Simulation summary

rSCAN predicts that ZrMoS4 (space group P-6m2) (-1.6% uniaxial strain along [0001]) (remark: doubtful) has an electronic DOS in a window of about ±0.2 eV centered on the Fermi energy of 0.144 states/eV per atom.
rVV10 gives monoclinic PbSnBr4 (space group No. 10) a directionally averaged hole effective mass (harmonic mean) of 0.866 m_e.
GGA-PBEsol predicts that trigonal AlInN2 (space group No. 156) (remark: doubtful) has an ε(0) of 11.0.
PBE+U predicts that rhombohedral CrTiO3 (space group No. 155) (remark: doubtful) has an electronic DOS in a window of about ±0.2 eV centered on the Fermi energy of 0.282 states/eV per atom, a spin polarization near the Fermi level of -97.30 % and a maximum atom-resolved spin moment of 2.718 μB.
LDA predicts that monoclinic Ge3Si3N8 (space group No. 6) has an average electron effective mass of 0.39 m_e.
GW (G0W0 from PBE) predicts that hexagonal GaInS2 (space group No. 187) has a calculated E_gap of 1.89 eV.
PBE+U gives calcite-type cobalt carbonate a unit cell dimension a of 4.706 angstrom and a lattice parameter c of 15.07 angstrom. Experiment gives CoCO3 (R-3c) a = 4.66, c = 14.979 Å (calcite structure, powder, 300 K, energy-dispersive XRD).
GGA-PBEsol gives a sheet of VS2 (+1.2% biaxial strain in its plane) (remark: doubtful) a net magnetic moment μ of 0.05 μ_B/atom.
MACE-MPA-0 (machine-learned potential) gives RuCoNiSi6 (space group P3m1) (+2% biaxial strain in the (0001) plane) an energy relative to the unstrained structure of 6.534 meV/atom and a ⟨σ∥⟩ (tension positive) of 3.783 GPa.
MACE-MPA-0 (machine-learned potential) predicts that GeSi2N4 (space group Pm) (+0.75% biaxial strain in the (100) plane) has a V/N of 11.3 Å3/atom.
BLYP predicts that tetragonal Co3Ru3MoTi (space group No. 99) has a calculated E_gap of 0.00 eV.
GGA-PBE predicts that Sc2AlGaSb4 (space group P4/mmm) has a V/N of 25.5 Å3/atom.
GGA-PBEsol gives cubic PdRb2F6 (space group No. 225) (remark: without LO-TO splitting) a highest-frequency Γ mode without LO–TO splitting of 590 cm-1.
rev-vdW-DF2 predicts that rhombohedral ScB2N3 (space group No. 167) (using the AlB2N3 cell parameters) has a lowest optical phonon frequency at Γ (imaginary shown as negative) of -261.8 cm-1.
LDA predicts that rhombohedral Fe3RuC4 (space group No. 146) (-0.75% equibiaxial strain in (11-20)) has an energy relative to the unstrained structure of 1.464 meV/atom and a ⟨σ∥⟩ (tension positive) of -3.585 GPa.
GGA-PBEsol predicts that L10 NiFe (space group P4/mmm) (+2% biaxial strain in the (001) plane) has a lowest optical phonon frequency at Γ (imaginary shown as negative) of 214.0 cm-1.